| crystal | space group | method | B_0 [GPa] | experimental value |
|---|---|---|---|---|
| trigonal Al2Ga3Sc | P-3m1, #164 | r²SCAN | 84 | - |
| cubic HgLi2Cl4 | Fd-3m, #227 | r²SCAN+rVV10 | 36 | - |
| cubic PbBa3Se4 | Pm-3m, #221 | r²SCAN+rVV10 | 43 | - |
| Ni7Al6Si2 | R-3m | r²SCAN | 170 | - |
| tetragonal Ga4Au3K | P4/mmm, #123 | r²SCAN | 60 | - |
| sillimanite (Al2SiO5) | - | r²SCAN | 174 | bulk modulus = 169 GPa (sillimanite) |
| orthorhombic SrCs2F4 | Pbam, #55 | r²SCAN | 30 | - |
| tetragonal strontium metagermanate (SrGeO3) | I4_1/a, #88 | r²SCAN | 115 | SrGeO3 (Pm-3m): bulk modulus = 194 GPa (powder X-ray diffraction in a diamond anvil cell) |